DFT results

Within rev-vdW-DF2, a sheet of LiSbO2 [P4mm] (2 layers) is found to have a valence band maximum below the vacuum level of 4.87 eV. The (010) surface of SnGe2Te3 [Cm, #8] (6.4 Å thick film) was studied in HSE06@PBE, where its valence band maximum below the vacuum level equals 4.78 eV. Within HSE06@PBE, the (100) surface of AlTaO4 [C2/m] (17.4 Å film) is found to have a valence band maximum below the vacuum level of 8.80 eV. An isolated sheet of WCu2S2Se2 [P2, #3] (2L) was studied in PBE+D3(BJ), where its valence band maximum below the vacuum level equals 5.41 eV. The (0001) surface of 4H-Ge [P63/mmc, #194] (film thickness: 6.6 Å, termination: H) was studied in GGA-PBEsol, where its valence band maximum below the vacuum level equals 4.56 eV. An isolated sheet of WSSe [P-3m1, #164] (2L) was studied in GGA-PBE, where its valence band maximum below the vacuum level equals 4.44 eV. Within HSE06@PBE, an isolated sheet of Sn2Ge2Se5S3 (remark: doubtful) is found to have a valence band maximum below the vacuum level of 6.44 eV. Within GGA-PBEsol, the (11-20) surface of ordered GaP0.5As0.5 [P3m1, #156] (5.9 Å thick film) is found to have a valence band maximum below the vacuum level of 5.46 eV. A (0001)-cut slab of Al2O3 (approx. thickness 13 Å, In instead of the outermost Al) was studied in HSE06@PBE, where its valence band maximum below the vacuum level equals 5.75 eV. An isolated sheet of PtSnS4 [P2/m, #10] (2L) was studied in PBE+D3(BJ), where its valence band maximum below the vacuum level equals 6.10 eV. The (110) surface of LiCs2Cl3 [Cmcm, #63] (12.6 Å thick film) was studied in PBE+D3, where its valence band maximum below the vacuum level equals 5.51 eV. Within PBE+D3(BJ), an isolated sheet of 3R-MoS2 [R3m, #160] (3L) (remark: doubtful) is found to have a valence band maximum below the vacuum level of 5.33 eV. In experiments on MoS2 (2H monolayer, P63/mmc), the ionisation energy is 6.02 eV (monolayer, UPS).